DFT results

crystal, space group, system, theory, remark, computed bandgap [eV], observed
Pb2SnSTeSe, Cmcm, -, HSE06, "doubtful: the cells may differ in a second way, such as a distortion that only some of them made, so their differences needn't come from the stated change", 0.71, -
(110) Y4RuPt3 surface, P4/mmm, 12.1 Å film, optPBE-vdW, -, 0.00, -
ordered GeS0.25Se0.75, P21/m, -, sX-LDA, -, 1.27, "GeS0.25Se0.75 (alloy, Pnma): band gap 1.27 eV (nanostructure, diffuse reflectance)"
(10-11) SrAl2Ge2O8 surface, P-3, 11.9 Å film, LDA, -, 2.10, -